Simulation summary

[r2SCAN+rVV10] orthorhombic WVS₄ (Cmm2, no. 35): density of states within about 0.4 eV of the Fermi energy = 0.436 states/eV per atom
[r2SCAN+D3(BJ)-ATM] ScAlTe2 (P-6m2), 2 + 2 superlattice: computed band gap Eg = 0.00 eV
[HSE12] GaTeSiAs, two-dimensional structure, bilayer, parallel stacking, Te over Si (remark: doubtful): IP = 5.97 eV
[r2SCAN] monoclinic HfZrNi₂Si₂Ge₂ (Pm, no. 6), superlattice with a 2 + 2 repeat: ρ_calc = 7.901 g/cm3, nearest-neighbor distance averaged over all atoms = 2.494 Å, lattice parameter a = 7.473 Å, unit-cell edge length b = 3.729 Å, cell parameter along the c axis = 8.878 Å, β angle of the conventional unit cell = 90.01 degrees
[r2SCAN] tetragonal Y₃ZrRh₄ (P4/mmm, no. 123): lattice parameter a = 3.350 Å, cell parameter along the c axis = 13.86 Å, ρ_calc = 8.218 g/cm3, nearest-neighbor distance averaged over all atoms = 2.888 Å, mean Rh–neighbor distance (8 nearest neighbors) = 2.936 Å
[r2SCAN] orthorhombic CuInTe₂ (Pmn2₁, no. 31): V/N = 30.4 A^3/atom [expt.: CuInTe2 (I-42d): volume = 29.33 Å³/atom (diffraction)]
[PBEsol] tetragonal YZn₂Ga₂ (P4/nmm, no. 129): V/N = 17.5 A^3/atom
[LDA] orthorhombic CrFePt₂ (Pmm2, no. 25) (remark: not the ground state): net spin moment = 1.65 μB per atom
[HISS] Hf4Os2Al3In3 (P-6m2), 1 + 1 superlattice: computed band gap Eg = 0.00 eV
[r2SCAN] monoclinic Mg₂Cd₂Hg₂S₄TeSe (Cm, no. 8), superlattice with a 1 + 1 repeat: E_f = -0.78 eV atom⁻¹
[PBEsol] tetragonal MnCr (P4/nmm, no. 129), superlattice with a 2 + 2 repeat: density of states within about 0.4 eV of the Fermi energy = 1.328 states/eV per atom
[PBEsol] orthorhombic Co₂PtCu₃ (Amm2, no. 38): density of states within about 0.4 eV of the Fermi energy = 0.913 states/eV per atom, spin polarization near the Fermi level = -59.86 %, largest single-site spin moment (m_max) = 1.725 Bohr magnetons
[PET-OMat-S (machine-learned potential)] orthorhombic Sr₄SeSTe₂ (Pmm2, no. 25): E_f = -1.90 eV atom⁻¹
[r2SCAN] orthorhombic Cu₂AuGaSe₂S₂ (Fmm2, no. 42), superlattice with a 1 + 1 repeat: ρ_calc = 6.208 g/cm3, nearest-neighbor distance averaged over all atoms = 2.323 Å, lattice parameter a = 7.780 Å, unit-cell edge length b = 7.830 Å, cell parameter along the c axis = 10.82 Å, mean Se–neighbor distance (4 nearest neighbors) = 2.443 Å
[r2SCAN] MgZnPb2Bi4 (P4/mmm), 2 + 2 superlattice: density of states within about 0.4 eV of the Fermi energy = 0.496 states/eV per atom
[HSE06] rhombohedral Sn₂Pb₂SSeTe₂ (R3m, no. 160), superlattice with a 2 + 2 repeat: computed band gap Eg = 0.60 eV
[SevenNet-0 (machine-learned potential)] tetragonal TiTaBi (P4/nmm, no. 129): elastic modulus C44 = 44.56 GPa, highest zone-center phonon frequency of the computed cell = 179.9 1/cm, Voigt-Reuss-Hill Poisson ratio ν_VRH = 0.348, longitudinal sound speed in the polycrystalline material = 3.634 km s⁻¹, shear sound speed (polycrystalline) = 1.755 km s⁻¹, θD from elastic constants = 216.2 K
[WC] orthorhombic CsScCdS₃ (Cmcm, no. 63): optical absorption threshold at 10 per micron = 2.606 eV, optical reflectivity at a wavelength of 589 nm = 24.62 %, n at 589 nm = 2.967, extinction coefficient κ (λ = 589 nm) = 0.094, n at 193 nm = 1.915, extinction coefficient κ (λ = 193 nm) = 1.401
[PBEsol+DMFT] trigonal ordered RhAl₀.₅Ga₀.₅ (P3̄m1, no. 164), superlattice with a 3 + 3 repeat: largest long-lived d-shell local moment in the paramagnetic state = 0.050 Bohr magnetons, largest instantaneous d-electron local moment = 1.163 Bohr magnetons, quasiparticle mass renormalisation = 1.083
[PBEsol] MnRuP4 (P2/m): net spin moment = 0.16 μB per atom
[PET-OMAD-S (machine-learned potential)] trigonal LaScPd₂Ga₂ (P3̄m1, no. 164): E_f = -0.86 eV atom⁻¹
[HSE12s] tetragonal La₂Lu₂SiGeO (I4mm, no. 107), superlattice with a 1 + 1 repeat: density of states within about 0.4 eV of the Fermi energy = 0.621 states/eV per atom
[PBEsol] SrMg2As2 (I4/mmm): E_f = -0.85 eV atom⁻¹
[PBEsol] beta-cristobalite-type GeO2 (I-42d): computed band gap Eg = 3.76 eV [expt.: GeO2 (rutile, P42/mnm): band gap = 4.68 eV (10 K, optical absorption)]